{"formula": "Sn₂GeSeTe₂", "sg": "#156", "case": "biaxially strained by +0.5% in the (0001) plane", "xc": "GLLB-SC", "theoretical smallest valence-to-conduction band gap at the same k-point [eV]": 0.361}
{"formula": "ZnSnO₃", "sg": "#155", "case": "geometry optimized from trigonal R32", "observed": "ZnSnO3 (R-3): optical gap = 3.7 eV (at an unstated temperature, by optical absorption)", "xc": "PW91", "theoretical smallest valence-to-conduction band gap at the same k-point [eV]": 1.323}
{"formula": "high quartz (SiO₂)", "observed": "SiO2 (P42/mnm): optical gap = 8.75 eV (single crystal, 290 K, optical absorption threshold)", "xc": "DFT (r2SCAN)", "theoretical smallest valence-to-conduction band gap at the same k-point [eV]": 6.489}
{"formula": "LaYO3", "sg": "P3m1", "case": "+2.25% biaxial strain in the (10-10) plane", "xc": "LDA (VWN)", "theoretical smallest valence-to-conduction band gap at the same k-point [eV]": 4.270}
{"formula": "B20 RuSi", "case": "-1.5% uniaxial deformation along [111]", "observed": "unstrained RuSi (P213): band gap = 0.31 eV (activated resistivity)", "xc": "HSE06@PBE", "remark": "doubtful: the step to a band edge, which was taken from another method's bands, may not hold here", "theoretical smallest valence-to-conduction band gap at the same k-point [eV]": 0.407}
{"formula": "ordered Ge₂.₅Si₀.₅N₄", "sg": "#82", "xc": "rev-vdW-DF2", "theoretical smallest valence-to-conduction band gap at the same k-point [eV]": 1.956}
{"formula": "LiSbS3", "sg": "R3c", "xc": "DFT (r2SCAN)", "theoretical smallest valence-to-conduction band gap at the same k-point [eV]": 0.767}
{"formula": "ordered Sc₀.₅Ga₀.₅N", "sg": "#160", "case": "at a pressure of 1.5 GPa", "xc": "DFT-PBEsol", "theoretical smallest valence-to-conduction band gap at the same k-point [eV]": 2.358}
{"formula": "ordered HfSn₀.₅Ge₀.₅O₄", "sg": "#65", "xc": "DFT (LDA)", "theoretical smallest valence-to-conduction band gap at the same k-point [eV]": 1.867}
{"formula": "Ta₂O₅", "sg": "#65", "case": "biaxially strained by +2% in the (100) plane", "observed": "unstrained Ta2O5 (Amm2): band gap = 4.0 eV (powder, diffuse reflectance)", "xc": "HSE06@PBE", "theoretical smallest valence-to-conduction band gap at the same k-point [eV]": 4.458}
{"formula": "ordered AlSeCl₀.₅Br₀.₅", "sg": "#25", "case": "biaxially strained by -1.2% in the (001) plane", "xc": "PBE0", "theoretical smallest valence-to-conduction band gap at the same k-point [eV]": 2.925}
{"formula": "MgSc₆HfO₁₂", "sg": "#5", "case": "biaxially strained by -1.5% in the (001) plane", "xc": "HSEsol", "theoretical smallest valence-to-conduction band gap at the same k-point [eV]": 5.418}
{"formula": "AlB₂N₃", "sg": "#42", "xc": "rev-vdW-DF2", "theoretical smallest valence-to-conduction band gap at the same k-point [eV]": 3.586}
{"formula": "KLuS₂", "sg": "#166", "xc": "PBEsol+D3(BJ)", "theoretical smallest valence-to-conduction band gap at the same k-point [eV]": 2.798}
{"formula": "ordered In₀.₂₅Ga₀.₇₅Se₀.₅S₀.₅", "sg": "#156", "xc": "HSE06@PBE", "theoretical smallest valence-to-conduction band gap at the same k-point [eV]": 1.703}
{"formula": "ordered Ge₀.₁₂₅Si₀.₈₇₅C", "sg": "#8", "case": "in the SnSi₇C₈ lattice", "xc": "GFN1-xTB (tight binding)", "theoretical smallest valence-to-conduction band gap at the same k-point [eV]": 2.690}
{"formula": "ordered Mg₀.₅Zn₀.₅O", "sg": "#8", "observed": "Mg0.5Zn0.5O (alloy, P63mc): band gap = 4.5 eV (film)", "xc": "DFT-PBEsol", "theoretical smallest valence-to-conduction band gap at the same k-point [eV]": 1.867}
{"formula": "rock-salt GeSe", "sg": "Fm-3m", "observed": "GeSe (Pnma): smallest direct gap = 1.15 eV (single crystal, room-temperature absorption)", "xc": "GW (G₀W₀@PBE)", "remark": "doubtful: the gap is so narrow that the bands may be crossed or inverted", "theoretical smallest valence-to-conduction band gap at the same k-point [eV]": 0.114}
{"formula": "LiYS₂", "sg": "#166", "xc": "DFT-PBEsol", "theoretical smallest valence-to-conduction band gap at the same k-point [eV]": 2.803}
{"formula": "CaZnSSe", "sg": "P3m1", "xc": "rSCAN", "theoretical smallest valence-to-conduction band gap at the same k-point [eV]": 2.273}
{"formula": "ordered Ge₀.₇₅Si₀.₂₅O₂", "sg": "#12", "case": "+1.5% uniaxial deformation along [100]", "xc": "HSE06@PBE", "theoretical smallest valence-to-conduction band gap at the same k-point [eV]": 4.115}
{"formula": "GaAl2PAs2", "sg": "P3m1", "case": "-0.5% uniaxial strain along [0001]", "xc": "HSE06@PBE", "theoretical smallest valence-to-conduction band gap at the same k-point [eV]": 2.216}
{"formula": "Al₃PAsSb", "sg": "#44", "case": "in the Ga₃PAsSb lattice", "xc": "HSE03", "theoretical smallest valence-to-conduction band gap at the same k-point [eV]": 1.676}
{"formula": "Cs₂SnBr₃I₃", "sg": "#42", "case": "+2.25% biaxial strain parallel to (001), zero out-of-plane strain", "observed": "unstrained Cs2SnBr3I3 (cubic, Fm-3m): band gap = 1.43 eV", "xc": "hybrid DFT (HSE06)", "theoretical smallest valence-to-conduction band gap at the same k-point [eV]": 1.520}
{"formula": "ordered Ga₁.₅Al₀.₅BN₃", "sg": "#8", "xc": "DFT (LDA)", "theoretical smallest valence-to-conduction band gap at the same k-point [eV]": 2.172}
{"formula": "ScIn3N4", "sg": "Pm", "xc": "DFT-PBEsol", "theoretical smallest valence-to-conduction band gap at the same k-point [eV]": 0.710}
{"formula": "ordered NaTa₀.₅Nb₀.₅O₃", "sg": "#25", "xc": "WC", "theoretical smallest valence-to-conduction band gap at the same k-point [eV]": 2.132}
{"formula": "Pb2SeTe", "sg": "R-3m", "case": "+1% biaxial strain in the (0001) plane, other dimensions held", "observed": "unstrained PbSe0.5Te0.5 (alloy, Fm-3m): band gap = 0.3 eV (300 K, optical gap)", "xc": "revPBE", "theoretical smallest valence-to-conduction band gap at the same k-point [eV]": 0.729}
{"formula": "In6MoO12", "sg": "R-3", "xc": "SCAN", "theoretical smallest valence-to-conduction band gap at the same k-point [eV]": 2.743}
{"formula": "ordered Sc₀.₇₅Al₀.₂₅N", "sg": "#166", "xc": "PW91", "theoretical smallest valence-to-conduction band gap at the same k-point [eV]": 1.506}
{"formula": "PbSiCl6", "sg": "C2", "xc": "revPBE+D3(BJ)", "theoretical smallest valence-to-conduction band gap at the same k-point [eV]": 3.558}
{"formula": "BiTaO₄", "sg": "#88", "observed": "BiTaO4 (P-1): band gap = 2.77 eV (powder, UV-visible diffuse reflectance)", "xc": "DFT (LDA)", "theoretical smallest valence-to-conduction band gap at the same k-point [eV]": 3.495}